{"formula": "orthorhombic Ag3Sn", "case": "+2.25% strain applied along the [100] axis", "xc": "PBE", "longest Ag bond length in the first coordination shell [Å]": 3.068, "average Poisson strain [%]": -0.741}
{"formula": "monoclinic KLa2RbS4", "sg": "C2/m", "xc": "PBE", "calculated smallest valence-to-conduction band gap at the same k-point [eV]": 2.763}
{"formula": "tetragonal Ga4PSb3", "sg": "P-4m2", "case": "at the lattice parameters of In4PSb3", "xc": "SevenNet-0+D3(BJ) (machine-learned potential)", "min. optical phonon freq. at Γ (imag. as negative) [1/cm]": 44.00}
{"formula": "orthorhombic HgSe3Zn2", "sg": "Immm", "xc": "PBEsol", "D(E) averaged from about 0.2 eV below to about 0.2 eV above E_F [states/eV per atom]": 0.371}
{"formula": "zinc-blende InP", "sg": "F-43m", "xc": "optB88-vdW", "volume [Å³ per atom]": 26.4, "measured": "volume = 25.27 Å³/atom (diffraction)"}
{"formula": "monoclinic O6Pb2SnZr", "sg": "Cm", "xc": "r2SCAN", "mass density [g/cc]": 8.398, "average distance from each atom to its closest neighbor [Å]": 2.108, "lattice parameter a [Å]": 8.300, "cell length b [Å]": 8.228, "c [Å]": 4.172, "conventional-cell β [deg]": 90.84}
{"formula": "monoclinic Al4OsRu", "sg": "C2/m", "case": "strained +2.4% in shear between [010] and [100]", "xc": "PBEsol", "E(ε) − E(0) [meV per atom]": 4.472, "σ_shear [GPa]": 4.338}
{"formula": "Ti3PtSi4", "sg": "Pm", "xc": "PET-OMat-S (machine-learned potential)", "volume [Å³ per atom]": 15.0}
{"formula": "monoclinic In8S3Se3Te2", "sg": "Pm", "case": "(001) plane strained biaxially by +0.5%", "xc": "PBEsol+D3(BJ)", "calculated band-gap energy [eV]": 0.32}
{"formula": "Cr3Si-type AlMo3", "xc": "PBEsol", "mass density [g/cc]": 8.771, "average distance from each atom to its closest neighbor [Å]": 2.533, "lattice parameter a [Å]": 4.922, "average of the 14 shortest interatomic distances from the Mo site [Å]": 2.860, "measured": "density = 8.2 g/cm³, a = 4.95 Å (A15)"}
{"formula": "orthorhombic Mg6SeTe7Zn2", "sg": "Imm2", "case": "(001) plane strained biaxially by -1.5%", "xc": "PBEsol", "volume [Å³ per atom]": 24.6}
{"formula": "Hf4Co7Ge6", "sg": "Im-3m", "case": "on the lattice of Ti4Co7Ge6", "xc": "LDA", "D(E) averaged from about 0.4 eV below to about 0.4 eV above E_F [states/eV per atom]": 0.421}
{"formula": "hexagonal HfN4NbTa2", "sg": "P-6m2", "xc": "WC", "D(E) averaged from about 0.2 eV below to about 0.2 eV above E_F [states/eV per atom]": 0.187}
{"formula": "trigonal MgO2Zn", "sg": "P3m1", "case": "P3m1-ordered, unlike-pair fraction 17%", "xc": "PBE", "calculated band-gap energy [eV]": 1.59, "measured": "Mg0.5Zn0.5O (alloy): band gap = 4.5 eV (film)"}
{"formula": "Al2RuFeO6", "sg": "R3", "xc": "PBEsol", "remark": "doubtful", "volume [Å³ per atom]": 9.4}
{"formula": "rhombohedral Ba2O6SrW", "sg": "R-3", "xc": "PBE0@PBE", "calculated smallest valence-to-conduction band gap at the same k-point [eV]": 5.532}